First-principles data

compound, space group, case, theory, result, observed
YInO3, P63cm, -, hybrid DFT (HSE06), calculated direct band gap 3.91 eV; calculated E_gap with SO coupling 3.60 eV; mass density 6.00 g/cm³; energy relative to competing phases 1 meV per atom, "band gap 3.8 eV (powder, diffuse reflectance edge)"
YRh5, "P6/mmm, hexagonal", (11-21) face, "RPA, on RPBE's structures", RPA adsorption energy of CO -2.02 eV, -
Sc4InN3, "P63/mmc, hexagonal", anion: N, DFT (r2SCAN), ΔE_rxn for hydrolytic decomposition yielding NH3 -3.35 eV per H₂O, -
Li3La4Bi8, "P-4m2, tetragonal", -, r2SCAN+rVV10, mass density 8.58 g/cm³; energy relative to competing phases 40 meV per atom; atomization energy per atom 3.67 eV/atom; DOS(EF) 0.30 per eV per atom, -
Zr2TiO6, Pbcn, -, DD-RSH-CAM with spin-orbit coupling, "calculated DD-RSH-CAM direct–fundamental gap difference Eg,dir − Eg 0.14 eV", -
Zn3BeS4, "R3m, rhombohedral", -, hybrid DFT (HSE06), calculated direct band gap 3.83 eV, -
BiGe3Te6, P-1, -, r2SCAN+rVV10, E_form -0.1 eV/atom, -
HfNiSi, "Pnma, orthorhombic", "(1 1 2) face, spin-paired calculation", DFT (r2SCAN), work function φ 4.3 eV, -
hexagonal GeSb4Te7, -, -, hybrid DFT (HSE06), calculated band-gap energy 0.6 eV, "GeSb4Te7 (amorphous): optical gap 0.5 eV (film, optical transmission)"
Rb4ThO4, C2/m, -, DFT (r2SCAN), calculated band-gap energy 1.5 eV, -
InTeS, "P21/c, monoclinic", -, hybrid DFT (HSE06), calculated direct band gap 1.04 eV, -
SrMg2(PO4)2, P21/c, -, hybrid DFT (HSE06), mean atomic volume 14 Å³/atom, -
Li2Cu3Zn, R-3m, (11-23) surface, DFT (r2SCAN), surface energy 1.2 J m⁻², -
Heusler LuPd2In, -, -, DFT (r2SCAN), bulk modulus 124 GPa, -
Al3AsTe3, "Cm, monoclinic", (0 0 1) face, r2SCAN+rVV10, surface energy 0.5 J m⁻², -
PtGeSe, "Pca21, orthorhombic", -, r2SCAN+rVV10, mass density 10.43 g/cm³; energy relative to competing phases -199 meV per atom; atomization energy per atom 4.90 eV/atom, "density 10.52 g/cm³ (orthorhombic, X-ray density)"